DFT results

RbNa₂H₃ in Immm, orthorhombic; HSE06 hybrid DFT; lowest ω_opt(Γ) (< 0 if imaginary) 73.68 cm-1
CdPb₂SSe₂ in Cmc2₁, orthorhombic; DFT (PBEsol); bulk modulus B_0 39 GPa
Mg₂GeSiAs₄ in I4̄, tetragonal; SevenNet-l3i5 (machine-learned potential); E_form -0.30 eV per atom
Rh in Fm-3m; r2SCAN meta-GGA; ν_VRH 0.252; longitudinal wave velocity of the polycrystalline aggregate 6.394 km/s; shear sound speed (polycrystalline) 3.680 km/s; Debye temperature from elastic constants 507.7 K [experiment: Poisson's ratio = 0.26 (fcc, 298 K, annealed), longitudinal speed of sound = 6190 m/s, transverse speed of sound = 3470 m/s, Debye temperature = 480 K (compiled low-temperature limit)]
aluminium monoselenide (AlSe) in P6₃/mmc, hexagonal; r2SCAN meta-GGA (remark: doubtful: it includes the strain energy of another functional's geometry); energy relative to the R3m phase 487.0 meV per atom
AuInGa2 in P4/mmm; r2SCAN meta-GGA; V/N 19.7 A^3/atom
Ti₂TaIn in P4/mmm, tetragonal; HSE06 hybrid DFT; computed energy band gap 0.00 eV
BaYS2F in P4/mmm; AM05 (remark: doubtful: it includes the strain energy of another functional's geometry); E_form -2.74 eV per atom
BaIr₂Cu in R3m, rhombohedral, under biaxial strain of -3.6% in the (0001) plane, other dimensions fixed; PET-OMat-S (machine-learned potential) (remark: without LO-TO splitting); highest optical phonon frequency at Γ 239 cm-1
ZrAg5 in P-62m; DFT (PBEsol); lowest ω_opt(Γ) (< 0 if imaginary) 69.29 cm-1; e-ph resistivity at 300 K (I ∥ ab) 18.18 micro-ohm cm; ρ_c (phonon-limited, 300 K) 27.82 micro-ohm cm; dimensionless electron–phonon coupling λ_el-ph 0.340; electron mean free path (EMFP) at 300 K 6.394 nm
burnt lime (CaO), +1% (110) biaxial strain; BLYP+D3; strain energy E_s 2.059 meV per atom; average in-plane stress (tensile positive) 2.384 GPa
Zr4N2TeSe in P-6m2; AM05; electronic density of states near the Fermi level (within about 0.2 eV) 0.425 states/eV per atom